Formula & Space group & Method & Remark & Result & lab value \\
\hline
1T-CrTe2 & P-3m1 & PBE+D3 & D3 may have made this false & lattice parameter along the a axis 3.747 Å; unit cell dimension c 5.941 Å & a = 3.788, c = 6.103 Å (powder X-ray diffraction) \\
B3 BeSe & - & vdW-DF3-opt2 & - & formation energy -0.84 eV atom⁻¹ & - \\